Simulation summary

ordered GeTe0.5Se0.5 [R3m, rhombohedral] / r²SCAN+rVV10 / V/N 25 Å^3/atom
YAlSe3 [P2_1/c, monoclinic] / r²SCAN / V/N 28 Å^3/atom
LaThCo4 [R3m, rhombohedral] / r²SCAN / V/N 16 Å^3/atom
PtGe4 [Ccce] / r²SCAN / V/N 18 Å^3/atom
KCrO3F [P1, triclinic] / r²SCAN / V/N 16 Å^3/atom
ZnGeAsP [I2_12_12_1, orthorhombic] / r²SCANh / V/N 21 Å^3/atom
HgF2 [Fm-3m, cubic] / r²SCAN+rVV10 / V/N 14 Å^3/atom; vs expt.: volume = 14.17 Å³/atom (diffraction)
Na3Nb12O31 [Pm, monoclinic] / r²SCAN / V/N 13 Å^3/atom